First-principles data

We ran PET-OMat-S (machine-learned potential) on Ti5HfSb2 (P-4m2) (remark: without LO-TO splitting) and found that its ω_max(Γ) is 280 cm-1.
When wurtzite SiGe (P63mc) (at 2 GPa) is calculated with AM05 (remark: without LO-TO splitting), the ω_max(Γ) is 420 cm-1. Experiment gives Si0.5Ge0.5 (diamond-type random alloy, Fd-3m) a highest zone-centre phonon of 490 cm⁻¹ (film, 300 K, Raman scattering).
When H4SnP2F2 (C2/m) ((001) biaxial strain, ε = -3%) is calculated with HSE06+D3(BJ) (remark: without LO-TO splitting), the ω_max(Γ) is 2524 cm-1.
When ZnIn2SnN4 (I-4) (+4.5% shear strain between [100] and [001]) is calculated with PET-OMat-S+D3(BJ) (machine-learned potential) (remark: without LO-TO splitting), the ω_max(Γ) is 602 cm-1.
We ran DFT-PBEsol on Pd8SnGe (C2/m) (remark: without LO-TO splitting) and found that its ω_max(Γ) is 262 cm-1.
We ran DFT-HSE06 on MoNiRu (P-6m2) (remark: without LO-TO splitting) and found that its ω_max(Γ) is 288 cm-1.
When ScZrRuCu (P4mm) is calculated with MACE-MPA-0 (machine-learned potential) (remark: without LO-TO splitting), the ω_max(Γ) is 224 cm-1.
When Hf4In2CO (P-3m1) is calculated with PET-OMat-S (machine-learned potential) (remark: without LO-TO splitting), the ω_max(Γ) is 606 cm-1.
When BaPdGe3 (I4mm) (uniaxial strain ε = -3% along [110]) is calculated with DFT-HSE06 (remark: without LO-TO splitting), the ω_max(Γ) is 198 cm-1.
When MgMoN2 (P63/mmc) (uniaxial strain ε = +1.6% along [11-20]) is calculated with DFT-PBEsol (remark: without LO-TO splitting), the ω_max(Γ) is 775 cm-1.
We ran DFT-r2SCAN on V2CoC (R3m) (remark: without LO-TO splitting) and found that its ω_max(Γ) is 711 cm-1.
We ran DFT-r2SCAN on In3Al2AsSb4 (R3m) (at a pressure of 4.5 GPa) (remark: without LO-TO splitting) and found that its ω_max(Γ) is 379 cm-1.
We ran PET-MAD-S 1.6 (machine-learned potential) on LuMoN3 (Ama2) (remark: without LO-TO splitting) and found that its ω_max(Γ) is 886 cm-1.
We ran DFT-r2SCAN on VNi2Si2 (I4/mmm) (remark: without LO-TO splitting) and found that its ω_max(Γ) is 588 cm-1.
We ran DFT-PBEsol on FrAg4Br5 (Immm) (remark: without LO-TO splitting) and found that its ω_max(Γ) is 147 cm-1.
We ran DFT-r2SCAN on Cr2AlB (P63/mmc) (uniaxial strain ε = -0.8% along [11-20]) (remark: without LO-TO splitting) and found that its ω_max(Γ) is 724 cm-1.
We ran DFT-r2SCAN on PtPd2 (Cmcm) (-4.5% uniaxial strain along [001], other dimensions held) (remark: without LO-TO splitting) and found that its ω_max(Γ) is 242 cm-1.
We ran PET-MAD-S 1.6 (machine-learned potential) on Cd3Zn2Te5 (I-4m2) (remark: without LO-TO splitting) and found that its ω_max(Γ) is 187 cm-1.
We ran PET-OMat-S (machine-learned potential) on LaPtSiN (P4/nmm) (remark: without LO-TO splitting) and found that its ω_max(Γ) is 779 cm-1.
We ran DFT-PBEsol on TiAu2 (I4/mmm) ((100) biaxial strain, ε = +2.4%) (remark: without LO-TO splitting) and found that its ω_max(Γ) is 212 cm-1.
When As4Se3Te3 (Cm) ((100) biaxial strain, ε = -2%) is calculated with rVV10 (remark: without LO-TO splitting), the ω_max(Γ) is 219 cm-1.
We ran DFT-PBEsol on NiAl2 (Immm) (remark: without LO-TO splitting) and found that its ω_max(Γ) is 454 cm-1.
When BaPb2F6 (Immm) (at 5 GPa) is calculated with DFT-PBEsol (remark: without LO-TO splitting), the ω_max(Γ) is 337 cm-1.
We ran DFT-PBEsol on CdIn2GeN4 (I-42m) (remark: without LO-TO splitting) and found that its ω_max(Γ) is 688 cm-1.
When Ba4PtP (P2/m) ((010) biaxial strain, ε = +0.5%) is calculated with DFT-HSE06 (remark: without LO-TO splitting), the ω_max(Γ) is 205 cm-1.
When La2NiSi (R3m) is calculated with DFT-PBEsol (remark: without LO-TO splitting), the ω_max(Γ) is 307 cm-1.
We ran DFT-PBEsol on Y2ScGa6 (P6/mmm) (remark: without LO-TO splitting) and found that its ω_max(Γ) is 295 cm-1.
We ran DFT (LDA) on ZnO ((10-10) biaxial strain, ε = -2%) (remark: without LO-TO splitting) and found that its ω_max(Γ) is 557 cm-1. When ZnO (P63mc) is measured, the highest zone-centre phonon is 552 cm⁻¹ (the silent B1 mode, at 10 K, by inelastic neutron scattering, on a single crystal).
When CsRbTe2 (Pmc21) ((001) biaxial strain, ε = +2%) is calculated with DFT-HSE06 (remark: without LO-TO splitting), the ω_max(Γ) is 176 cm-1.
We ran DFT-PBEsol on Na2HfTeO6 (R-3) (remark: without LO-TO splitting) and found that its ω_max(Γ) is 838 cm-1.
We ran MACE-MPA-0 (machine-learned potential) on Zr3SnH (Pm-3m) (remark: without LO-TO splitting) and found that its ω_max(Γ) is 1035 cm-1.
We ran DFT-HSE06 on La3ScS (Pm-3m) (remark: without LO-TO splitting) and found that its ω_max(Γ) is 329 cm-1.